DFT results

r2SCAN+U predicts that FeAsO4 (space group P3121) has a cell volume per atom of 14.7 Å^3/atom. As measured, FeAsO4 (P21/c) has a volume of 12.36 Å³/atom (diffraction).

r2SCAN+U predicts that Cu₃Cr(PO₄)₄ (space group Pm) has a cell volume per atom of 11.8 Å^3/atom.

r²SCAN gives Ni2Ir (space group I4/mmm) a cell volume per atom of 12.0 Å^3/atom.

r²SCAN predicts that LaPt2Al2 (space group P4/nmm) has a cell volume per atom of 19.5 Å^3/atom.

r2SCAN+rVV10 predicts that K₆Pd₃Br₄Cl₈ (space group Amm2) has a cell volume per atom of 29.3 Å^3/atom.

r²SCAN predicts that Mg3Ag7In2 (space group I4/mmm) has a cell volume per atom of 18.3 Å^3/atom.

r2SCAN+rVV10 gives CrTiTe₄ (space group P2/m) a cell volume per atom of 27.4 Å^3/atom.

r2SCAN+rVV10 predicts that IrAsBr2 (space group P3m1) has a cell volume per atom of 23.9 Å^3/atom.

r²SCAN predicts that Rb₂Au₃Tl (space group Pmma) has a cell volume per atom of 29.7 Å^3/atom. Experiment gives it a volume of 28.76 Å³/atom (293 K, diffraction).

r2SCAN+U gives GaCrSnO6 (space group P42nm) a cell volume per atom of 10.4 Å^3/atom.

r²SCAN predicts that Ni12GaSi3 (space group P4/mmm) has a cell volume per atom of 10.6 Å^3/atom.

r2SCAN+rVV10 gives NbSeI (space group R3m) a cell volume per atom of 26.5 Å^3/atom. In experiments on NbSeI (F-43m), the volume is 25.95 Å³/atom (diffraction).

r²SCAN predicts that Fe₂Pt₅Al (space group Pbam) has a cell volume per atom of 14.4 Å^3/atom.

r²SCAN gives RbNaGeO₃ (space group Pna2₁) a cell volume per atom of 15.3 Å^3/atom.

r2SCAN+U gives BaMnO₂Br (space group Cmcm) a cell volume per atom of 22.1 Å^3/atom.

r²SCAN predicts that Yb₅Re₂O₁₂ (space group C2/m) has a cell volume per atom of 12.7 Å^3/atom.

r2SCAN+rVV10 gives C10H4ClMnO4S (space group P-1) a cell volume per atom of 12.8 Å^3/atom. Experimentally, C10H4ClMnO4S (P-1) has a volume of 13.38 Å³/atom (133 K, diffraction).

r²SCAN predicts that La₄NS₃ (space group Cmmm) has a cell volume per atom of 23.8 Å^3/atom.

r2SCAN+rVV10 predicts that CsNaMnSe3 (space group P21/m) has a cell volume per atom of 28.6 Å^3/atom.

r²SCAN predicts that Sc2MgRu (space group P4/mmm) has a cell volume per atom of 20.2 Å^3/atom.

r²SCAN predicts that Ba8PtAgAu2 (space group P2/m) has a cell volume per atom of 48.5 Å^3/atom.

r2SCAN+rVV10 predicts that Ba₃ErSb₃ (space group C2/c) has a cell volume per atom of 38.2 Å^3/atom.

r2SCAN+rVV10 predicts that Ce₂AuS₄ (space group C2/m) has a cell volume per atom of 25.3 Å^3/atom.

r²SCAN predicts that HfCrZn₁₁ (space group C2/m) has a cell volume per atom of 14.7 Å^3/atom.